Simulation summary

| formula | space group | case | theory | remark | maximum zone-center phonon frequency (no LO-TO splitting) [1/cm] | expt. |
|---|---|---|---|---|---|---|
| rutile GeO$_2$ | P4$_2$/mnm | initially in the rutile phase | DFT (PBE) | without LO-TO splitting | 786 | highest zone-centre phonon 873 cm⁻¹ (rutile-type, 300 K, micro-Raman spectroscopy) |
| orthorhombic WHfO$_4$ | Pmn2$_1$ | - | CHGNet 0.3.0 (machine-learned potential) | doubtful: it relaxed to a cell whose proportions differ from the given one's by over 8%; without LO-TO splitting | 656 | - |
| tetragonal GeTiO$_4$ | P-42$_1$m | fixed GeSiO$_4$ cell | DFT (PBEsol) | without LO-TO splitting | 977 | - |
| monoclinic PbHg$_5$S$_6$ | Pm | - | SevenNet-l3i5+D3(BJ) (machine-learned potential) | without LO-TO splitting | 294 | - |
| hexagonal LaNi$_3$Sn$_2$ | P6/mmm | - | PET-OMat-S (machine-learned potential) | without LO-TO splitting | 244 | - |
| romarchite (SnO) | - | (001) in-plane biaxial strain of +1.5% | optB88-vdW | doubtful: the pseudopotential, basis or grid may have caused an error; without LO-TO splitting | 533 | - |
| rhombohedral ZnGeCl$_6$ | R-3 | - | DFT (PBE) | without LO-TO splitting | 291 | - |
| vacancy-ordered double perovskite Cs$_2$PbCl$_6$ | Fm-3m | - | DFT (PBE) | without LO-TO splitting | 248 | - |
| wurtzite-derived MgGeN$_2$ | - | - | DFT (PBE) | without LO-TO splitting | 747 | - |
| zinc-blende InSb | F-43m | +1.5% biaxial strain in the (001) plane | DFT-LDA | without LO-TO splitting | 176 | unstrained InSb (zincblende, F-43m): highest zone-centre phonon 179.6 cm⁻¹ (300 K, polarized micro-Raman) |
| tetragonal CuIr | P4/mmm | - | SevenNet-l3i5 (machine-learned potential) | without LO-TO splitting | 193 | - |
| ZnO | P42/mnm | - | DFT (PBE) | without LO-TO splitting | 550 | ZnO (P63mc): highest zone-centre phonon 552 cm⁻¹ (the silent B1 mode, at 10 K, by inelastic neutron scattering, on a single crystal) |
| CdI2-type HfS$_2$ | - | +2% biaxial (0001) strain at constant perpendicular cell length | PBE+D3(BJ) | without LO-TO splitting | 321 | unstrained HfS2 (P-3m1): highest zone-centre phonon 338 cm⁻¹ (Raman at room temperature) |
| CsAu3Se2 | P-3m1 | -2.25% biaxial strain in the (10-10) plane, other dimensions held | DFT (PBEsol) | without LO-TO splitting | 248 | - |
| AuCuCoSn | P3m1 | - | DFT (PBEsol) | without LO-TO splitting | 266 | - |
| tetragonal AgPbAs | P4$_2$/mmc | pressurized to 3 GPa | DFT (PBEsol) | without LO-TO splitting | 294 | - |
| BePd | Pm-3m | on the lattice of BeNi | DFT (PBEsol) | without LO-TO splitting | 588 | - |
| RhO$_2$ | - | isolated sheet, +2% in-plane biaxial strain | DFT (PBE) | without LO-TO splitting | 502 | - |
| fluorite-type NiSi$_2$ | - | uniaxial strain ε = +2.4% along [001] | MACE-MPA-0 (machine-learned potential) | without LO-TO splitting | 274 | - |
| trigonal HfSi$_5$C$_6$ | P3m1 | - | MACE-MPA-0 (machine-learned potential) | without LO-TO splitting | 840 | - |
| cubic WO$_3$ | Pm-3m | (001) in-plane biaxial strain of -0.5% | PET-OMAD-S (machine-learned potential) | without LO-TO splitting | 603 | - |
| rhombohedral InGaSn$_2$O$_6$ | R3 | - | SevenNet-0 (machine-learned potential) | without LO-TO splitting | 603 | - |
| In$_3$GaSe$_3$S | - | isolated sheet, +1.5% in-plane biaxial strain | DFT (PBEsol) | without LO-TO splitting | 290 | - |
| tetragonal Nb$_2$Se$_5$ | I4/mmm | - | SevenNet-l3i5 (machine-learned potential) | without LO-TO splitting | 273 | - |
| rhombohedral KO$_3$Br | R3m | uniaxial strain ε = +2.4% along [1-100] | DFT (PBE) | without LO-TO splitting | 758 | - |
| Mg2CdZnO4 | P4/mmm | - | DFT (PBE) | without LO-TO splitting | 543 | - |
| hexagonal TaP | P-6m2 | - | DFT (PBEsol) | without LO-TO splitting | 367 | TaP (non-centrosymmetric body-centred tetragonal (NbAs type), I41md): highest zone-centre phonon 410.9 cm⁻¹ (single crystal, 300 K, polarized micro-Raman) |
| NaCl-type HfC | - | - | DFT (PBEsol) | without LO-TO splitting | 452 | - |
| orthorhombic GeSiO$_4$ | Cmmm | (001) in-plane biaxial strain of +2% | DFT (PBEsol) | without LO-TO splitting | 841 | - |
| CoAu2Cu | C2/m | - | PET-OMat-S (machine-learned potential) | without LO-TO splitting | 217 | - |
| V2MoRu | Fm-3m | - | WC | without LO-TO splitting | 255 | - |
| wurtzite HgSe | P6$_3$mc | - | Stillinger-Weber (force field) | without LO-TO splitting | 216 | HgSe (F-43m): highest zone-centre phonon 132 cm⁻¹ (far-infrared reflectivity) |